Calculated properties

CoFe, (110) thin film, thickness of about 12 Å, with substitution of the outermost Fe by Ru / DFT (r2SCAN) / density of states at the Fermi level: 0.396 states/eV per atom / spin polarisation near the Fermi level: -20.30 % / largest spin moment on one atom: 3.101 μB
ordered Ta₀.₅Nb₀.₅N [P6̄m2], (112̄0) surface plane, film thickness 5.9 Å / DFT-PBEsol (remark: doubtful) / density of states at the Fermi level: 0.680 states/eV per atom
B20 nickel monosilicide, (110) surface plane, film thickness 9.5 Å / DFT-PBEsol / density of states at the Fermi level: 0.391 states/eV per atom
NbSiC₂, (112̄0) thin film, ≈8-Å-thick layer / optB88-vdW / density of states at the Fermi level: 0.261 states/eV per atom
FeNbSe₄ [Cm], two-dimensional crystal, 1L / DFT (LDA) / density of states at the Fermi level: 0.295 states/eV per atom
NbSSe [P63mc], sheet, 3 layers / PBE+rVV10L / density of states at the Fermi level: 0.983 states/eV per atom
face-centered cubic cobalt metal / DFT-PBE / density of states at the Fermi level: 1.210 states/eV per atom / mean Fermi velocity: 3.773 10⁵ m/s / spin polarisation near the Fermi level: -74.55 % / largest spin moment on one atom: 1.758 μB; vs lab value: Co (cubic close-packed (fcc), nanocrystalline, Fm-3m): ordered moment = 1.8 μB (film, 21.6 nm, for Co, 300 K, SQUID magnetometry)